VPd2 (Immm): calculated and measured properties

Volume. Calculations give 13.51 Å³/atom with DFT (LDA), 14.47 Å³/atom with optB88-vdW, 13.98 Å³/atom with DFT-HSE06, 13.96 Å³/atom with r2SCAN+rVV10+SOC, 14.1 Å³/atom with rMS-RPBEl, 14.11 Å³/atom with r2SCAN+SOC, 14.09 Å³/atom with PET-MAD-S 1.6 (machine-learned potential), 14.46 Å³/atom with DFT-PBE, 13.94 Å³/atom with mBEEF, 14.3 Å³/atom with rev-vdW-DF2, 14.54 Å³/atom with SevenNet-l3i5 (machine-learned potential), 13.85 Å³/atom with DFT-PBEsol, 14.56 Å³/atom with SevenNet-0 (machine-learned potential) and 14.43 Å³/atom with DFT-r2SCAN. Experiment gives 14.18 Å³/atom (diffraction).